formula & symmetry & system & method & remark & result & measured \\
\hline
LuCu2Si2 (lutetium copper silicide) & No. 139 & Cu_Si^{0}, periodic cell with 25 atoms & r²SCAN+D3(BJ)-ATM & - & density of states within about 0.4 eV of the Fermi energy 0.267 states/eV per atom & - \\
Ba3SrPo4 & No. 221 & - & HSE12s & - & theoretical VBM–CBM gap 2.05 eV & - \\
Na2BeGeAs2 & No. 156 & Ge_As^{0} (next to 3 Ge), periodic cell with 54 atoms & GGA-PBEsol & - & theoretical widest band gap in the vicinity of the Fermi level 0.763 eV; theoretical HOMO-LUMO gap 0.000 eV & - \\
InAl3As2Sb2 & No. 160 & Sb_In^{0}, supercell size: 32 atoms, reference: pure elements & HSE06 & doubtful: it includes the strain energy of another functional's geometry & E_f 2.27 eV & - \\
Tl2GeS3 & P-1 & Nb substituting for Ge, 1 in 6 & HSE06 & - & theoretical widest band gap in the vicinity of the Fermi level 1.449 eV; theoretical HOMO-LUMO gap 1.449 eV; M_tot per cell 1 Bohr magnetons; largest local spin magnetic moment μ_spin 0.531 Bohr magnetons & undoped Tl2GeS3 (P-1): band gap 2.3 eV \\
Li3AgCd2Ge2Se6Te2 & No. 1 & - & r²SCAN & - & formation energy referenced to the Cm phases of Li2CdGeSe3Te and Ag2CdGeSe3Te -0.501 meV per atom & - \\
AgNCO & No. 63 & Si_O, x_Si = 12.5% & HSE06 & - & theoretical widest band gap in the vicinity of the Fermi level 0.891 eV; theoretical HOMO-LUMO gap 0.790 eV; M_tot per cell 2 Bohr magnetons; largest local spin magnetic moment μ_spin 0.182 Bohr magnetons & undoped AgNCO (Cmcm): optical gap 4.0 eV (optical) \\
Mn2CuCoSe4 (manganese copper cobalt selenide) & No. 111 & - & rSCAN & - & density of states within about 0.4 eV of the Fermi energy 0.477 states/eV per atom; spin polarization ratio near the Fermi energy 68.90 %; largest local spin magnetic moment μ_spin 4.093 Bohr magnetons & - \\